At the rev-vdW-DF2 level, Li$_{2}$BeF$_{4}$ (I$\bar{4}$2m) shows a magnetic moment of 0.0 μB/atom. According to r²SCAN, cubic NaTaO$_{3}$ (remark: without LO-TO splitting) has a highest zone-center phonon of 588 cm-1. According to r²SCAN, Mg$_{2}$Os$_{3}$Si (P6$_{3}$/mmc) has a volume of 15 Å³/atom. According to r2SCAN+rVV10, K$_{2}$PdBr$_{6}$ (R$\bar{3}$) has a magnetic moment of 0.0 μB/atom. According to r2SCAN+rVV10, Cs2PdCl5 (P4/mmm) has a formation energy of -1.6 eV/atom. At the r²SCAN level, KSc$_{2}$F$_{7}$ (Cmmm) (remark: without LO-TO splitting) shows a highest zone-center phonon of 545 cm-1. At the Boltzmann equation in PET-MAD, on a structure that the potential relaxed and DFT didn't level, LuF$_{3}$ (P6$_{3}$/m) (temperature: 300) shows a mean lattice thermal conductivity at 300 K by the Boltzmann equation in a learned potential of 6.29 W/(m K), a lattice thermal conductivity in its best direction at 300 K by the Boltzmann equation in a learned potential of 8.78 W/(m K), a lattice thermal conductivity in its worst direction at 300 K by the Boltzmann equation in a learned potential of 5.04 W/(m K), a ratio of the best direction's lattice thermal conductivity to the worst's at 300 K by the Boltzmann equation in a learned potential of 1.74, a mean lattice thermal conductivity with one isotope of each element at 300 K by the Boltzmann equation in a learned potential of 6.29 W/(m K) and a mean width of the phonons, as a share of their frequency, at 300 K by the Boltzmann equation in a learned potential of 2.5 %. When Na3AgS2 (Ibam) is measured, the volume is 23.06 Å³/atom (diffraction). According to HSE, Na$_{3}$AgS$_{2}$ (Ibam) has a volume of 23 Å³/atom. At the r2SCAN+rVV10 level, K$_{2}$LaF$_{5}$ (P4/mmm) shows a density of 3.60 g/cm³ and a cohesive energy of 4.98 eV/atom. At the r2SCAN, for one domain at 0 K level, K2LiNbO4 (Amm2) shows a size of the longitudinal piezoelectric coefficient d along c of 26.6 pC/N. At the Boltzmann equation in PET-OMat, on a structure that the potential relaxed and DFT didn't level, KTmS$_{2}$ (R$\bar{3}$m) (temperature: 300) shows a mean lattice thermal conductivity at 300 K by the Boltzmann equation in a learned potential of 3.85 W/(m K), a lattice thermal conductivity in its best direction at 300 K by the Boltzmann equation in a learned potential of 4.75 W/(m K), a lattice thermal conductivity in its worst direction at 300 K by the Boltzmann equation in a learned potential of 2.04 W/(m K), a ratio of the best direction's lattice thermal conductivity to the worst's at 300 K by the Boltzmann equation in a learned potential of 2.32, a mean lattice thermal conductivity with one isotope of each element at 300 K by the Boltzmann equation in a learned potential of 3.86 W/(m K) and a mean width of the phonons, as a share of their frequency, at 300 K by the Boltzmann equation in a learned potential of 2.1 %. According to r²SCAN, NaTl$_{2}$Sn (I4/mmm) has a magnetic moment of 0.0 μB/atom. At the a learned potential, harmonic, on a structure that the potential relaxed and DFT didn't level, ZnOH2I2 (P21) shows a lowest optical phonon at Γ (negative if imaginary) by a learned potential of 26 cm⁻¹, a highest phonon at Γ without the LO shift by a learned potential of 3735 cm⁻¹, a lowest phonon among the waves that double the cell (negative if imaginary) by a learned potential of 12 cm⁻¹, a most imaginary phonon (negative, or 0 if there is none) by a learned potential of 0 cm⁻¹, a top of the phonon spectrum by a learned potential of 3751 cm⁻¹ and a mean phonon frequency by a learned potential of 647 cm⁻¹. According to r²SCAN, ScHfON (P4/mmm) has a density of 9.30 g/cm³, an energy above competing phases of 206 meV/atom, a cohesive energy of 6.95 eV/atom and a states at Fermi level of 0.38 per eV per atom. At the r²SCAN level, ZrGa$_{2}$Al (I4/mmm) shows a density of 6.27 g/cm³, an energy above competing phases of -13 meV/atom, a cohesive energy of 4.30 eV/atom and a states at Fermi level of 0.21 per eV per atom. According to at 0 K, r2SCAN, K$_{2}$Se$_{3}$ (Cmc2$_{1}$) has a largest clamped Pockels coefficient r of 39.02 pm/V, a clamped n³r in the best direction of 609.7 pm/V and a largest clamped n³r over the permittivity along the field of 64.10 pm/V.